Q: What does r²SCAN+rVV10 give for PmBr3 (space group P63/mmc)?
A: The formation enthalpy is -2.04 eV/atom.

Q: What does r²SCAN+rVV10 give for Ti₃Ba₄O₁₀ (space group Fmm2)?
A: The bulk modulus B is 115 GPa.

Q: What does r²SCAN give for TaFe3Ni12 (space group P4/mmm) (remark: the magnetic order is undecided)?
A: The magnetic moment per atom is 0.00 μB per atom.

Q: What does r²SCAN+U give for NiCu₂TeO₆ (space group Ibca)?
A: The maximum magnetic moment on an individual atom is 1.69 μB, the μ_0M_s is 0.00 T and the E(lowest non-FM order) − E(FM) is -9 meV per magnetic atom.

Q: What does r²SCAN+rVV10 give for a neutral silver-site vacancy in Ag₂GeTeS₂ (space group Imm2) (Ag-rich)?
A: The defect formation energy is 0.49 eV.

Q: What does r²SCAN+rVV10 give for lithium gallium disulfide (space group I4̄2d)?
A: The shear modulus is 24 GPa and the Young's modulus E is 62 GPa.

Task: estimate the RPBE result for a (011)-oriented PtPd₂P surface (space group Pnma).
Answer: DFT-RPBE adsorption energy E_ads of H -0.15 eV

Task: estimate the r²SCAN result for a (211)-oriented tricopper germanide surface (space group Pm3̄m).
Answer: surface energy γ 1.25 J/m^2

Q: What does r²SCAN, against HSE06's band edges give for a silver dopant on a zinc site in hexagonal zinc monoselenide?
A: The acceptor ionization energy is 0.69 eV and the min(E_T − E_V, E_C − E_T) for the deepest defect level is 0.69 eV.

Task: estimate the PBEsol result for hexagonal titanium diboride.
Answer: volume per atom 8.4 Å^3/atom
As measured, it has a volume of 8.55 Å³/atom (diffraction).

Task: estimate the r²SCAN+rVV10 result for Bi4GeTe7 (space group P-3m1).
Answer: density ρ 7.42 g/cm³, energy above the convex hull of competing phases 13 meV per atom and cohesive energy of the solid 2.85 eV/atom
As measured, Bi4GeTe7 (P-3m1) has a density of 7.638 g/cm³ (trigonal, calculated from X-ray cell).

Task: estimate the r²SCAN+rVV10 result for Al₆W (space group Cmcm).
Answer: shear modulus 57 GPa and Young's modulus E 145 GPa

Task: estimate the optB86b-vdW result for boron monosulfide (space group P6₃/mmc).
Answer: density ρ 2.60 g/cm³ and energy above the convex hull of competing phases 9 meV per atom

Task: estimate the r²SCAN result for Zr30N36Cl (space group Cm) (no spin).
Answer: density ρ 6.28 g/cm³, cohesive energy of the solid 6.92 eV/atom and electronic DOS g(E_F) 0.201 per eV per atom

Task: estimate the r²SCAN+rVV10 result for a (041)-oriented SnZrTe₄ surface (space group Cmc2₁).
Answer: surface energy γ 0.24 J/m^2

Task: estimate the r²SCAN result for Zn₃Ni₁₃ (space group Amm2).
Answer: shear modulus 83 GPa and Young's modulus E 219 GPa